| Formula | Symmetry | System | Theory | Remark | Result | lab value |
|---|---|---|---|---|---|---|
| ZrSnPt₂Se₈ | C2/m, #12 | - | PBE0 | doubtful: it includes the strain energy of another functional's geometry | energy relative to the P2/m order -17.82 meV/atom | - |
| CsNa₂TaTeSe₃ | Cm, #8 | - | r²SCAN | - | mean electron mass 0.99 m_e | - |
| PdPtNi₄B₂ | Amm2, #38 | under biaxial strain of +1.6% in the (001) plane | r²SCAN | - | longest distance from Ni to its first shell of neighbours 2.061 Å; strain normal to the (001) plane -1.783 % | - |
| CaLaPd₂Pb₂ | P3̄m1, #164 | - | r²SCAN | - | density of states within about 0.2 eV of the Fermi level 0.536 states/eV per atom | - |
| Fe | Fm-3m | +1% uniaxial strain along [111] | r²SCAN | doubtful | net moment 2.85 μB/atom | unstrained Fe (cubic): saturation moment per atom = 2.22 μB (low temperature) |
| NbFe₂Co₈ | C2/m, #12 | - | PET-OMat-S (machine-learned potential) | - | volume 11.6 Å³/atom | - |
| Ba₆NiCu | P3̄1c, #163 | - | BEEF-vdW | - | calculated band gap 0.00 eV | - |
| InGeS₃ | C2/m, #12 | - | r²SCAN+D3(BJ) | - | lattice constant a 12.29 Å; lattice constant b 3.627 Å; lattice constant c 10.13 Å; density 4.174 g/cm³; mean distance to the nearest neighbour 2.311 Å; β of the conventional cell 90.52 ° | - |
| Pd₄CuAgSn₂ | P4/nmm, #129 | P = 8 GPa | r²SCAN | - | lattice constant a 4.381 Å; lattice constant c 12.82 Å; density 11.27 g/cm³; mean distance to the nearest neighbour 2.697 Å; shortest distance from Pd to its first shell of neighbours 2.661 Å; longest distance from Pd to its first shell of neighbours 3.347 Å | - |
| SiGe | P3m1 | - | r²SCANh | - | volume 21.2 Å³/atom | - |
| RbCN | Pmmn, #59 | - | DD-r²SCANH | - | calculated smallest direct gap 10.21 eV | - |
| Ga₂Al₂BP₅ | R3m, #160 | keeping the Ga₂Al₂BAs₅ lattice | PBEsol | - | hole mass (harmonic mean over directions) 0.200 m_e | - |
| ordered Cs₁.₅Li₁.₅As | R3̄m, #166 | - | MACE-MPA-0 (machine-learned potential) | without LO-TO splitting | top optical phonon 466 cm-1 | - |
| AlNi | C2/m | -3% biaxial strain in the (001) plane | MS-B86bl | - | density of states within about 0.2 eV of the Fermi level 0.360 states/eV per atom | - |
| Ni₂AgCu₂In | P3m1, #156 | - | PBEsol | - | volume 13.3 Å³/atom | - |
| GdCr₂Ge₂ | I4/mmm, #139 | - | PBEsol | - | density of states within about 0.2 eV of the Fermi level 0.526 states/eV per atom; spin polarisation near the Fermi level -10.02 %; shear modulus (Hill average) 35.78 GPa; Young's modulus (Hill average) 96.57 GPa; largest spin moment on one atom 6.979 μB; Poisson's ratio (Hill average) 0.350 | - |
| AgCdAlTe₃ | Cm, #8 | - | HSE06 | - | volume 32.3 Å³/atom | - |
| iron monosulfide | P6₃/mmc, #194 | - | r²SCAN+SOC | - | density of states within about 0.2 eV of the Fermi level 0.818 states/eV per atom | - |
| TiMn₂Se₆ | P3̄m1, #164 | - | r²SCAN+rVV10 | - | lattice constant a 3.558 Å; lattice constant c 17.62 Å; density 5.431 g/cm³; mean distance to the nearest neighbour 2.506 Å; shortest distance from Ti to its first shell of neighbours 2.555 Å; longest distance from Ti to its first shell of neighbours 2.555 Å | - |
| C₆H₁₅N₃O₇ | P2₁, #4 | P = 1 GPa | HISS | - | calculated band gap 6.25 eV | - |
| Sr2Pd2Ag | Immm | - | r²SCAN | - | volume 24.4 Å³/atom | - |
| CaBi2O6 | P-31m | - | WC | - | mean electron mass 0.29 m_e | - |
| indium orthoarsenate | P2₁/c, #14 | - | PBEsol | - | lowest optical phonon at the zone centre (negative if imaginary) 95.69 cm⁻¹ | - |
| MnPd₁₀ | C2/m, #12 | - | PBEsol+DMFT | doubtful: differences from other cells or methods may come from unequal k-meshes, smearings or other settings | largest lasting moment of a d shell in the paramagnet 4.113 μB; largest instantaneous moment of a d shell 4.189 μB | - |
| Sc2Au2Cd3 | R-3m | -2.4% biaxial strain in the (0001) plane | r²SCAN | - | strain normal to the (0001) plane 1.999 % | - |
| ordered Sc₃Hf₀.₅Zr₀.₅ | Pmm2, #25 | - | HSE06 | doubtful: it includes the strain energy of another functional's geometry | energy of formation 0.01 eV/atom | - |
| Zr₃Pt₄Sb₂As₂ | I4̄2m, #121 | - | r²SCAN | - | mean electron mass 0.29 m_e | - |
| ordered GaP₀.₅As₀.₅ | Cm, #8 | under biaxial strain of +1% in the (010) plane | HSE06 | - | calculated band gap 1.84 eV | unstrained GaP0.5As0.5 (alloy, F-43m): band gap = 2.0 eV (300 K) |
| Ir₂Pb | Pnma, #62 | - | r²SCAN | - | bulk modulus 172 GPa | - |
| monoclinic CaGe₂O₅ | - | P = 4 GPa | MACE-MPA-0 (machine-learned potential) | - | volume 11.5 Å³/atom | CaGe2O5 (P1) at ambient pressure: volume = 11.28 Å³/atom (diffraction) |
| C₃₄H₄₄ | P1̄, #2 | P = 3 GPa | r²SCAN+rVV10 | - | calculated smallest direct gap 1.335 eV | - |
| Nb₄W₅ | P3̄m1, #164 | - | PBEsol | - | lowest optical phonon at the zone centre (negative if imaginary) 109.8 cm⁻¹ | - |